rev-vdW-DF2 predicts that BaAlSi (P4/nmm, No. 129) has a mean atomic volume of 26 Å³/atom.
HSE predicts that Ca2TiGeO6 (R3, No. 146) has a mean atomic volume of 12 Å³/atom.
r²SCAN gives Sr2Zr7O16 (P-31m, No. 162) a mean atomic volume of 13 Å³/atom.
r²SCAN predicts that Fe2GeS4 (I-42m, No. 121) has a mean atomic volume of 21 Å³/atom.
r2SCAN+rVV10 gives Ba3SnS (Pnma, No. 62) a mean atomic volume of 41 Å³/atom.
GGA-PBEsol gives TiNb4BeZn2 (I4/mcm, No. 140) a mean atomic volume of 15 Å³/atom.
r²SCAN gives Cd4SnAs2Se3 (I-4m2, No. 119) a mean atomic volume of 29 Å³/atom.
r2SCAN+rVV10 gives Sc4Mg4O3 (F-43m, No. 216) a mean atomic volume of 19 Å³/atom.
r²SCAN gives Pr4TmPb3Ge (Cmc2_1, No. 36) a mean atomic volume of 31 Å³/atom.
r²SCAN predicts that LaAgCd10 (I4_1/amd, No. 141) has a mean atomic volume of 22 Å³/atom.
HSE predicts that Na2AgAlAs2 (Ibam, No. 72) has a mean atomic volume of 21 Å³/atom.
r2SCAN+rVV10 gives Ca2SnGeTe4 (Imma) (no spin) a mean atomic volume of 31 Å³/atom.
r²SCAN gives Rb6BaBi7O21 (R-3, No. 148) a mean atomic volume of 15 Å³/atom.
In the lab, V2O5 (Pmmn) shows a volume of 12.65 Å³/atom (diffraction). r2SCAN+rVV10 gives V2O5 (P4, No. 75) a mean atomic volume of 12 Å³/atom.
r2SCAN+rVV10 gives CsRb2BaBi4O12 (P4/mmm, No. 123) a mean atomic volume of 15 Å³/atom.
r²SCAN gives YAuGa6 (P4/mmm, No. 123) a mean atomic volume of 19 Å³/atom.